Simulation summary

YLi$_{2}$O$_{6}$I in R-3, external pressure of 12 GPa by HSE12+SOC => theoretical direct band gap 6.192 eV
CuAu-ordered InCuSe$_{2}$, +1.5% biaxial strain parallel to (001) by AK13 => theoretical direct band gap 0.390 eV [experiment: unstrained InCuSe2 (chalcopyrite, I-42d): band gap 1.04 eV (single crystal, 300 K, spectroscopic ellipsometry)]
cesium lead chloride CsPbCl$_{3}$ in Pm-3m, lattice parameters set to CsYbCl$_{3}$ values by HSE06 hybrid DFT => theoretical direct band gap 2.243 eV
Pb$_{5}$MgSSe$_{5}$ in P2/m by r2SCAN meta-GGA => theoretical direct band gap 0.688 eV
GeSi$_{7}$ in P-4m2 by DFT (PBEsol) => theoretical direct band gap 0.541 eV
half-Heusler BiNiSc by HSE06 hybrid DFT => theoretical direct band gap 1.382 eV
cadmium zirconium oxide CdZrO$_{3}$ in Pnma by optB88-vdW => theoretical direct band gap 2.663 eV
Mg$_{2}$SrPAs in P3m1 by rSCAN => theoretical direct band gap 2.446 eV
yttrium aluminum nitride YAlN$_{2}$ in P3m1, under uniaxial strain of +1.5% in the [1-100] direction by MVS => theoretical direct band gap 3.088 eV
Cd6HgS6Se in R3m by TASK => theoretical direct band gap 1.480 eV
BiSc$_{2}$SbSe$_{4}$Te$_{2}$ in Cm by evGW0@PBEsol => theoretical direct band gap 1.528 eV
lanthanum lutetium sulfide LaLuS$_{3}$ in Cmcm by DD-RSH-CAM => theoretical direct band gap 2.371 eV
Cs2CaCd2Se4 in C2/m, -3% biaxial strain in the (010) plane, other dimensions held by DD-r²SCANH => theoretical direct band gap 3.178 eV
gold silver chloride AuAgCl$_{6}$ in R-3, -1% biaxial strain parallel to (0001) by HSE06 hybrid DFT => theoretical direct band gap 1.592 eV
BeSr$_{3}$N$_{2}$O in P4/mmm, lattice parameters set to Ca$_{3}$BeN$_{2}$O values by DFT-LDA => theoretical direct band gap 1.148 eV
W2SnS3Se3 in Cm, +1.6% biaxial strain in the (001) plane by r²SCAN50 => theoretical direct band gap 2.501 eV